Computed values

| crystal | symmetry | system | functional | remark | result | experiment |
|---|---|---|---|---|---|---|
| hcp Al | P63/mmc | - | MS0 | - | density of states within about 0.4 eV of the Fermi level 0.416 states/eV per atom | - |
| Hf6Nb2CrIn3 intermetallic | Cmmm | - | DFT (PBEsol) | - | density of states within about 0.4 eV of the Fermi level 0.870 states/eV per atom; shear modulus (Hill average) 54.87 GPa; Young's modulus (Hill average) 143.1 GPa; highest zone-centre vibration of the computed cell 201.9 cm⁻¹; energy of mixing from Hf2CrIn and Hf2NbIn in the P4/mmm structure 15.29 meV/atom; Poisson's ratio (Hill average) 0.304 | - |
| Fe2Al intermetallic | I4/mmm | - | DFT (PBEsol) | - | density of states within about 0.4 eV of the Fermi level 1.008 states/eV per atom; spin polarisation near the Fermi level 9.39 %; highest zone-centre vibration of the computed cell 345.6 cm⁻¹; largest spin moment on one atom 1.863 μB | - |
| V4NiZn intermetallic | P4/mmm | - | DFT (PBEsol) | - | density of states within about 0.4 eV of the Fermi level 0.923 states/eV per atom; highest zone-centre vibration of the computed cell 338.9 cm⁻¹ | - |
| ZrIr2Pt | Cmmm | - | DFT (r2SCAN) | - | density of states within about 0.4 eV of the Fermi level 0.485 states/eV per atom | - |
| Ca3Mg3Ge2O2 | Fmm2 | - | hybrid DFT (HSE06) | - | density of states within about 0.4 eV of the Fermi level 0.059 states/eV per atom; energy of mixing from Ca3GeO and Mg3GeO in the Imma structure 27.25 meV/atom | - |
| spinel MgV2O4 | Fd-3m | +1.6% uniaxial strain along [001], other dimensions held | r²SCAN+rVV10 | not the ground state | density of states within about 0.4 eV of the Fermi level 0.509 states/eV per atom; spin polarisation near the Fermi level 99.64 %; largest spin moment on one atom 1.649 μB; energy relative to the unstrained cell 1.818 meV/atom; uniaxial stress, positive in tension 3.398 GPa | MgV2O4 (Fd-3m): ordered moment = 0.47 μB (for V, the component along c, at a low temperature, by neutron diffraction, on a single crystal) |
| Nb6C3N2 | C2/m | - | DFT (PBEsol) | - | density of states within about 0.4 eV of the Fermi level 0.394 states/eV per atom; shear modulus (Hill average) 158.7 GPa; Young's modulus (Hill average) 398.2 GPa; Poisson's ratio (Hill average) 0.255; longitudinal speed of sound in a polycrystal 7.759 km/s; transverse speed of sound in a polycrystal 4.450 km/s | - |
| SrAgIBr5 | P1 | - | DFT (r2SCAN) | - | density of states within about 0.4 eV of the Fermi level 0.315 states/eV per atom | - |
| SrYPt2Zn intermetallic | F222 | - | hybrid DFT (HSE06) | - | density of states within about 0.4 eV of the Fermi level 0.423 states/eV per atom; highest zone-centre vibration of the computed cell 204.8 cm⁻¹ | - |
| TaVPt2 | Fmmm | - | PBEsol+SOC | - | density of states within about 0.4 eV of the Fermi level 0.771 states/eV per atom | - |
| Ta5Pd | Cmmm | - | DFT (PBEsol) | - | density of states within about 0.4 eV of the Fermi level 0.898 states/eV per atom | - |